Computed values

Pb5SeTe4 in R-3m by SevenNet-0 (machine-learned potential) (remark: without LO-TO splitting) => highest phonon wavenumber at q = 0 (without LO–TO splitting) 125 1/cm
InGaSTe2 in Cc by r2SCAN+D3(BJ)-ATM (remark: without LO-TO splitting) => highest phonon wavenumber at q = 0 (without LO–TO splitting) 371 1/cm
ZnMoN2 in P63/mmc, +1.5% biaxial strain in the (10-10) plane by PET-MAD-S 1.6+D3(BJ) (machine-learned potential) (remark: without LO-TO splitting) => highest phonon wavenumber at q = 0 (without LO–TO splitting) 741 1/cm
tetragonal WPd3 in No. 139, uniaxial [110] strain of +1% by HSE06 (remark: without LO-TO splitting) => highest phonon wavenumber at q = 0 (without LO–TO splitting) 236 1/cm
Os2O5 in C2/m by MACE-MPA-0 (machine-learned potential) (remark: without LO-TO splitting) => highest phonon wavenumber at q = 0 (without LO–TO splitting) 847 1/cm
tetragonal Sr2OPo in No. 129, +3% [001]/[110] shear strain by GGA-PBEsol (remark: without LO-TO splitting) => highest phonon wavenumber at q = 0 (without LO–TO splitting) 382 1/cm
Y2Hf2O7 in C2/m by MACE-MPA-0 (machine-learned potential) (remark: without LO-TO splitting) => highest phonon wavenumber at q = 0 (without LO–TO splitting) 787 1/cm
AuF in I4/mmm by rVV10 (remark: without LO-TO splitting) => highest phonon wavenumber at q = 0 (without LO–TO splitting) 210 1/cm
tetragonal Zr2Bi in No. 139 by PET-MAD-S 1.6 (machine-learned potential) (remark: without LO-TO splitting) => highest phonon wavenumber at q = 0 (without LO–TO splitting) 226 1/cm
tetragonal digallium pentatelluride in No. 87, uniaxial [100] strain of +0.75% by HSE06 (remark: without LO-TO splitting) => highest phonon wavenumber at q = 0 (without LO–TO splitting) 237 1/cm
Sr2HgO2Cl2 in C2/m, +1% biaxial strain in the (001) plane by GGA-PBEsol (remark: without LO-TO splitting) => highest phonon wavenumber at q = 0 (without LO–TO splitting) 597 1/cm
orthorhombic WAlO4 in No. 65 by PET-OMAD-S (machine-learned potential) (remark: without LO-TO splitting) => highest phonon wavenumber at q = 0 (without LO–TO splitting) 867 1/cm
trigonal Co2AlSi2 in No. 164, +1.5% equibiaxial strain in (10-10) by HSE06 (remark: without LO-TO splitting) => highest phonon wavenumber at q = 0 (without LO–TO splitting) 418 1/cm
Ge3Si in P-4m2, at 6 GPa by GGA-PBEsol (remark: without LO-TO splitting) => highest phonon wavenumber at q = 0 (without LO–TO splitting) 425 1/cm
trigonal Ti2V3S4Se6 in No. 156, with the lattice vectors of Ti2Sn3S4Se6 by rVV10 (remark: without LO-TO splitting) => highest phonon wavenumber at q = 0 (without LO–TO splitting) 281 1/cm
LiNbF6 in Fm-3m by LDA (remark: without LO-TO splitting) => highest phonon wavenumber at q = 0 (without LO–TO splitting) 709 1/cm
WTiS2Se2 in P-6m2, on the lattice of WNbS2Se2 by GFN1-xTB (tight binding) (remark: without LO-TO splitting) => highest phonon wavenumber at q = 0 (without LO–TO splitting) 443 1/cm
orthorhombic Sc3NiCu2 in No. 65, +3% biaxial strain in (001), no Poisson relaxation by r²SCAN (remark: without LO-TO splitting) => highest phonon wavenumber at q = 0 (without LO–TO splitting) 220 1/cm
rhombohedral Mg4HgS2Se3 in No. 160 by HSE06 (remark: without LO-TO splitting) => highest phonon wavenumber at q = 0 (without LO–TO splitting) 387 1/cm
Ta2CrFe in Fm-3m, +1% biaxial strain in the (001) plane by GGA-PBEsol (remark: without LO-TO splitting) => highest phonon wavenumber at q = 0 (without LO–TO splitting) 293 1/cm
triclinic ZnIn3AsSe4 in No. 1 by GGA-PBEsol (remark: without LO-TO splitting) => highest phonon wavenumber at q = 0 (without LO–TO splitting) 230 1/cm
monoclinic Cu2ZrTe3 in No. 12, pressure: 6 GPa by r²SCAN (remark: without LO-TO splitting) => highest phonon wavenumber at q = 0 (without LO–TO splitting) 255 1/cm
trigonal ZnSnSeO6 in No. 149 by SevenNet-l3i5 (machine-learned potential) (remark: without LO-TO splitting) => highest phonon wavenumber at q = 0 (without LO–TO splitting) 638 1/cm
MoZr3STe7 in P3m1 by r2SCAN+rVV10 (remark: without LO-TO splitting) => highest phonon wavenumber at q = 0 (without LO–TO splitting) 290 1/cm
monoclinic In3GaP3As in No. 8, with the lattice vectors of In3GaP3Sb by r²SCAN (remark: without LO-TO splitting) => highest phonon wavenumber at q = 0 (without LO–TO splitting) 322 1/cm
Mg6PbO8 in Fm-3m by GGA-PBEsol (remark: without LO-TO splitting) => highest phonon wavenumber at q = 0 (without LO–TO splitting) 575 1/cm
C11b Cr2Al in I4/mmm, +1% uniaxial strain along [100] by r²SCAN (remark: without LO-TO splitting) => highest phonon wavenumber at q = 0 (without LO–TO splitting) 401 1/cm
orthorhombic GeAsSe in No. 52, uniaxial [010] strain of +0.75% by r2SCAN+D3(BJ) (remark: without LO-TO splitting) => highest phonon wavenumber at q = 0 (without LO–TO splitting) 323 1/cm
cubic Ca6ZrSe8 in No. 225, +1.2% equibiaxial strain in (111) by r²SCAN (remark: without LO-TO splitting) => highest phonon wavenumber at q = 0 (without LO–TO splitting) 259 1/cm
BaPt2Cu2 in I4/mmm by GGA-PBEsol (remark: without LO-TO splitting) => highest phonon wavenumber at q = 0 (without LO–TO splitting) 175 1/cm
Sr2TiO4 in Pbam by PET-MAD-S 1.6+D3(BJ) (machine-learned potential) (remark: without LO-TO splitting) => highest phonon wavenumber at q = 0 (without LO–TO splitting) 668 1/cm [experiment: Sr2TiO4 (I4/mmm): highest zone-centre phonon = 578 cm⁻¹ (powder, Raman)]
TiFeNiSi2 in I-4m2 by HSE06 (remark: without LO-TO splitting) => highest phonon wavenumber at q = 0 (without LO–TO splitting) 565 1/cm